| Crystal | Symmetry | experimental value | Theory | Formation enthalpy [eV atom⁻¹] |
|---|---|---|---|---|
| delta-NaAsSe2 | - | - | r2SCAN0 | -0.68 |
| Ni4B3 | Pnma | formation enthalpy -179.1 kJ/mol (orthorhombic, 298 K) | r2SCAN meta-GGA | -0.28 |
| rutile ZnF2 | - | formation enthalpy -764.4 kJ/mol (298 K, fluorine bomb calorimetry) | vdW-DF2 | -2.54 |
| cobalt gallium oxide (CoGa2O4) | Imma | - | optB86b-vdW | -1.63 |
| brucite (Mg(OH)2) | - | formation enthalpy -924.7 kJ/mol (trigonal, 298 K) | HSE06 hybrid DFT | -1.80 |
| pyrochlore La2Hf2O7 | Fd-3m | - | HSE06+D3 | -3.75 |
| WAl4 | Cm | - | rev-vdW-DF2 | -0.15 |
| Ag2MoI4O14 | C2/c | - | r2SCAN+D3 | -0.65 |
| tetragonal TlInSe2 | - | - | r2SCAN+rVV10, corrected for spin-orbit coupling | -0.63 |
| 3C-SiC | F-43m | formation enthalpy -62.7 kJ/mol (3C, 298 K) | revPBE+D3 | -0.32 |
| B27 FeB | - | formation enthalpy -17 kcal/mol (298 K) | r2SCAN+D3 | -0.27 |
| titanium chloride (TiCl4) | P21/c | - | MS2 | -1.69 |
| orthorhombic VIr | - | - | MS2 | -0.57 |
| Ti-Rh compound TiRh3 | Pm-3m | - | revTPSS | -0.64 |
| lead bismuth selenide (Pb7Bi4Se13) | C2/m | - | DFT (PBE) | -0.48 |
| YAG (Y3Al5O12) | Ia-3d | formation enthalpy -7177 kJ/mol (298 K, calorimetry) | HSE06 hybrid DFT | -3.42 |